{"formula": "BaSrAl4O8", "sg": "P1", "xc": "PBEsol", "atomic volume [Å³ per atom]": 14}
{"formula": "Ni-Sn compound NiSn", "sg": "P6_3/mmc", "xc": "PET-OMat-S (machine-learned potential)", "atomic volume [Å³ per atom]": 17, "measured": "volume 18.18 Å³/atom (diffraction)"}
{"formula": "BaLaAu2Sn2", "sg": "P-3m1", "xc": "PBEsol", "atomic volume [Å³ per atom]": 28}
{"formula": "BaAuZn2Si (barium gold zinc silicide)", "sg": "I4mm", "xc": "PET-OMat-S (machine-learned potential)", "atomic volume [Å³ per atom]": 22}
{"formula": "YPtZnAl2", "sg": "I4mm", "xc": "PBEsol", "atomic volume [Å³ per atom]": 18}
{"formula": "Li2Sn3PbCl10", "sg": "P1", "xc": "MACE-MPA-0 (machine-learned potential)", "atomic volume [Å³ per atom]": 30}
{"formula": "Sc5SiSe2S3", "sg": "C2/m", "xc": "PBEsol", "atomic volume [Å³ per atom]": 20}
{"formula": "HfTiMo2W2O18", "sg": "I4mm", "xc": "r2SCAN", "remark": "doubtful: the cells may be in different spin or electronic states, so their differences needn't come from the stated change", "atomic volume [Å³ per atom]": 15}
{"formula": "LaY3O6 (lanthanum yttrium oxide)", "sg": "Cm", "xc": "HSE06", "atomic volume [Å³ per atom]": 14}
{"formula": "Ba3Mg6Cu2AgIn3", "sg": "Fmm2", "xc": "PBEsol", "atomic volume [Å³ per atom]": 26}
{"formula": "MnPbTeO6", "sg": "P312", "xc": "HSE06", "remark": "not the ground state", "atomic volume [Å³ per atom]": 14}
{"formula": "Ag5Cu4", "sg": "P-3m1", "xc": "PBEsol", "atomic volume [Å³ per atom]": 14}
{"formula": "Zr-Pt-Al compound ZrPtAl", "sg": "P-62m", "xc": "PBEsol+SOC", "atomic volume [Å³ per atom]": 17}
{"formula": "L10 CoNi", "sg": "P4/mmm", "xc": "EAM (force field)", "atomic volume [Å³ per atom]": 12}
{"formula": "SrAu2SnSe3S", "sg": "P1", "xc": "PET-MAD-S 1.6 (machine-learned potential)", "atomic volume [Å³ per atom]": 28}
{"formula": "Ta-Pt compound TaPt4", "sg": "I4/m", "xc": "PBEsol", "atomic volume [Å³ per atom]": 15}
{"formula": "ZrTi5Co4Si6", "sg": "Amm2", "xc": "MACE-MPA-0 (machine-learned potential)", "atomic volume [Å³ per atom]": 14}
{"formula": "Ta4Ga2C (tantalum gallium carbide)", "sg": "Pbam", "xc": "r2SCAN", "atomic volume [Å³ per atom]": 16}
{"formula": "MnNiSTe", "sg": "R3m", "xc": "r2SCAN+rVV10", "atomic volume [Å³ per atom]": 20}
{"formula": "InGa3Al4Sb7As", "sg": "P1", "xc": "PBEsol", "atomic volume [Å³ per atom]": 29}
{"formula": "Ag2InBS4", "sg": "I-4", "xc": "PBEsol", "atomic volume [Å³ per atom]": 20}
{"formula": "In3AlP2Sb2", "sg": "Cmm2", "xc": "PBEsol", "atomic volume [Å³ per atom]": 28}
{"formula": "Au-In-Bi compound Au2InBi", "sg": "P-6m2", "xc": "HSEsol", "atomic volume [Å³ per atom]": 23}
{"formula": "Ca-Au-Ag-Al compound CaAu2AgAl2", "sg": "P-3m1", "xc": "PBEsol", "atomic volume [Å³ per atom]": 19}